{"compound": "tetragonal WMoO6", "space_group": "P4/mmm", "method": "DFT-PBE", "average volume per atom [Å³/atom]": 14}
{"compound": "LiMgPdSn", "space_group": "F-43m", "method": "vdW-DF-cx", "wavenumber of the lowest-lying optical phonon at the Brillouin zone centre (negative if imaginary) [cm⁻¹]": 125.3}
{"compound": "ZrO2", "space_group": "C2/m", "system": "on the lattice of TiO2", "observed": "unstrained ZrO2 (monoclinic, P21/c): smallest direct gap = 5.3 eV (electron energy loss spectroscopy)", "method": "mBJ", "theoretical minimum direct energy gap [eV]": 4.725}
{"compound": "cubic Cs2InBiF6", "space_group": "Fm-3m", "method": "DFT-r2SCAN", "theoretical minimum direct energy gap [eV]": 2.195}
{"compound": "SnPbTe2", "system": "two-dimensional structure", "method": "DFT-PBE", "remark": "doubtful", "E_vac − E_CBM [eV]": 3.4}
{"compound": "orthorhombic GeSb2Se2Te2", "space_group": "Imm2", "system": "pressurized to 2 GPa", "method": "DFT-PBE", "average volume per atom [Å³/atom]": 30}
{"compound": "La3Pt", "space_group": "P63/mmc", "method": "DFT-PBEsol", "formation energy [eV per atom]": -0.4}
{"compound": "trigonal In3Sc5N8", "space_group": "P3m1", "method": "DFT-r2SCAN", "theoretical minimum direct energy gap [eV]": 1.249}
{"compound": "rhombohedral Gd2Fe15Cu2", "space_group": "R-3m", "method": "PBE+U", "average volume per atom [Å³/atom]": 13}
{"compound": "orthorhombic SrHgAsBr", "space_group": "Pmm2", "method": "DFT-PBE", "remark": "without LO-TO splitting", "highest-frequency Γ mode without LO–TO splitting [cm⁻¹]": 213}
{"compound": "monoclinic TaNbO5", "space_group": "P2/m", "system": "(001)-plane biaxial strain: +1.5%", "method": "DFT-PBEsol", "theoretical band gap [eV]": 2.3}
{"compound": "trigonal Ti3Fe6Sn2C", "space_group": "P-3m1", "method": "DFT-PBEsol", "formation energy [eV per atom]": 0.0}
{"compound": "monoclinic BaPbSn2S4", "space_group": "C2/m", "system": "(010)-plane biaxial strain: +1%", "method": "DFT-PBEsol", "strain energy [meV per atom]": 1.241, "mean in-plane stress σ_∥ (positive = tensile) [GPa]": 0.766}
{"compound": "hexagonal Be5Hf", "space_group": "P6/mmm", "method": "DFT-PBE", "mean density of states in a window of roughly ±0.2 eV centred on E_F [states/eV per atom]": 0.227}
{"compound": "Pt3TeSSe4", "system": "sheet", "method": "DFT-PBEsol", "remark": "doubtful", "ionization energy [eV]": 5.7}
{"compound": "platinum diselenide (PtSe2)", "system": "two-dimensional structure, in the PtS2 lattice", "method": "DFT-PBE", "E_vac − E_CBM [eV]": 4.3}
{"compound": "trigonal ScYAl2O6", "space_group": "P-3m1", "system": "pressurized to 10 GPa", "method": "DFT-PBEsol", "electron effective mass [m_0]": 0.43}
{"compound": "tetragonal Ba2PbSnO6", "space_group": "P4/mmm", "system": "-0.5% strain applied along the [110] axis", "method": "DFT-r2SCAN", "mean ε_trans [%]": 0.113}
{"compound": "cubic TiWCo4", "space_group": "F-43m", "system": "(111)-plane biaxial strain: +1.5%", "method": "DFT-PBE", "average volume per atom [Å³/atom]": 12}
{"compound": "ScInGa2O6", "space_group": "R3", "system": "-1.5% biaxial strain in the (0001) plane", "method": "DFT (LDA)", "electron effective mass [m_0]": 0.32}
{"compound": "zinc blende SiGe", "method": "DFT-PBE", "K_0 [GPa]": 74}
{"compound": "monoclinic Fe2CoCu", "space_group": "P2/m", "method": "DFT-PBE", "average volume per atom [Å³/atom]": 12}
{"compound": "anatase titanium dioxide", "space_group": "I4_1/amd", "system": "+2.4% biaxial (001) strain at constant perpendicular cell length", "observed": "unstrained TiO2 (anatase, I41/amd): electron mass = 1 m_e (approximate)", "method": "GFN1-xTB (tight binding)", "remark": "doubtful", "electron effective mass [m_0]": 1.19}
{"compound": "copper(II) chloride (CuCl2)", "system": "two-dimensional structure, both in-plane lattice constants changed by +1%", "method": "DFT-PBE", "maximum local spin moment [μB]": 0.490}